| Crystal | Space group | System | Functional | Remark | Result | measured |
|---|---|---|---|---|---|---|
| tetragonal lanthanum dicarbide | #139 | at p = 4 GPa | GGA-PBE | - | ρλ perpendicular to the c-axis 14.18 10⁻¹⁶ Ω m²; c-axis resistivity scaling figure of merit (ρ_0λ) 9.614 10⁻¹⁶ Ω m² | - |
| γ-lithium orthovanadate | - | uniaxial [001] strain of +1.5% | B3LYP | - | computed direct gap E_g,dir 5.793 eV | unstrained Li3VO4 (Pmn21): optical gap = 3.87 eV (single crystal, UV-visible transmission edge) |
| wurtzite indium antimonide | #186 | - | r²SCAN | - | C44 17.24 GPa; Poisson's ratio ν_H in the Hill approximation 0.280; Vickers hardness predicted by an empirical model 3.236 GPa; longitudinal acoustic velocity (polycrystalline average) 3.547 km/s; isotropic aggregate V_S 1.961 km/s; Debye temperature (elastic) 198.4 K | InSb (F-43m): Poisson's ratio = 0.298 (isotropic average of measured elastic constants), Knoop hardness = 2.2 GPa, longitudinal speed of sound = 3.59 km/s (293 K), transverse speed of sound = 1.91 km/s (293 K); InSb (zincblende, F-43m): Debye temperature = 203 K (300 K) |
| Li2ZnO2 | #164 | - | GGA-PBE | - | computed direct gap E_g,dir 3.359 eV | - |
| Ba2PbTi3O9 | #164 | - | vdW-DF-C09 | - | m_e* 0.60 mₑ | - |
| ordered Hf0.75Zr0.25O2 | #38 | uniaxial [001] strain of -1% | GGA-PBEsol | - | energy relative to the unstrained structure 1.229 meV/atom; uniaxial tensile stress (negative in compression) -3.306 GPa | - |
| 4H-germanium carbide | - | ε_biax = +1% in the (0001) plane | SCAN | - | V/N 12.2 Å³/atom | - |
| Ba3ZrTi2O9 | Pmm2 | - | GLLB-SC | doubtful | orientationally averaged effective hole mass (harmonic average) 1.577 mₑ | - |
| ordered Zr0.25Ti0.75Si | #6 | - | LDA | - | D(E) averaged from about 0.2 eV below to about 0.2 eV above E_F 0.318 states/eV per atom | - |
| Ni4SiHf3 | #6 | - | r²SCAN | - | D(E) averaged from about 0.2 eV below to about 0.2 eV above E_F 0.522 states/eV per atom | - |
| IrCu | #187 | - | GGA-PBE | - | C13 137.0 GPa; C33 350.6 GPa; C44 54.03 GPa; ħω_p (directional average) 5.879 eV; Drude ħω_p (ab-plane component) 6.630 eV; direction-averaged ρλ 6.764 10⁻¹⁶ Ω m² | - |
| ordered Cd0.25Hg0.75Te | #215 | - | SevenNet-l3i5 (machine-learned potential) | - | V/N 36.8 Å³/atom | - |